DFT results

MACE-MPA-0 (machine-learned potential) gives Bi₂TeO₆ (Ccce) a volume of 14.9 Å^3/atom. PBEsol predicts that half-Heusler TaFeSb (F-43m) (+1.6% biaxial strain in the (111) plane) has an energy difference ΔE with respect to the unstrained lattice of 8.103 meV per atom and an average in-plane stress (tensile positive) of 4.767 GPa. r²SCAN-L gives InWTi₂ (P4/mmm) a DOS near EF (about ±0.2 eV) of 0.635 states/eV per atom and an average band velocity magnitude at EF of 3.370 10⁵ m/s. As measured, Nb3Ge (Pm-3n) has a band gap of 0 eV (a metal, no gap). HSE06 gives Nb3Ge (Pm-3m) a computed band gap of 0.00 eV. LDA gives Pb₄GaZn₃Mn₄ (Amm2) (remark: not the ground state) a DOS near EF (about ±0.4 eV) of 0.642 states/eV per atom, a spin polarization P close to the Fermi level of -36.30 % and a highest spin moment of any atom of 3.733 μB. PBEsol predicts that ScHfZr2N (P4/mmm) has a frequency of the lowest Γ-point optical mode (negative values denote imaginary frequencies) of 128.4 1/cm. SevenNet-l3i5 (machine-learned potential) predicts that ordered Sn₀.₃Si₀.₇ (I4̄m2) has a frequency of the lowest Γ-point optical mode (negative values denote imaginary frequencies) of 42.63 1/cm. optB86b-vdW gives Bi₄S₃O₄ (Amm2) (remark: doubtful: it includes the strain energy of another functional's geometry) a formation enthalpy of -1.07 eV/atom. optPBE-vdW predicts that ordered SrAl₁.₅Ga₂.₅S₇ (P1) has an electron band mass of 0.37 m0. SCAN predicts that CuNi₂Ta (Pmmm) has a computed band gap of 0.00 eV. PBEsol predicts that AgYLaSr (P4mm) (lattice parameters set to CaLaYAg values) (remark: doubtful) has an average band velocity magnitude at EF of 2.970 10⁵ m/s. HSE06 gives GaNi₂Y₂ (Immm) (-0.75% biaxial strain parallel to (001)) a DOS near EF (about ±0.2 eV) of 0.440 states/eV per atom, an energy difference ΔE with respect to the unstrained lattice of 1.201 meV per atom and an average in-plane stress (tensile positive) of -1.362 GPa. PBEsol gives Ag2CdGeS4 (I-4) a volume of 22.3 Å^3/atom. r²SCAN gives TiNb3C3 (R3m) a density of 7.004 g cm⁻³, a mean distance to the closest neighbouring atom of 2.175 Å, a lattice parameter a of 3.116 Å, a lattice parameter c of 30.68 Å and an avg. NN distance at the Ti site (3 neighbors) of 2.089 Å. HISS gives Cs2PuCl6 (P-3m1) a computed band gap of 3.95 eV. HSEsol predicts that HgAsAlSeTe₃ (P1) has a frequency of the lowest Γ-point optical mode (negative values denote imaginary frequencies) of 36.90 1/cm.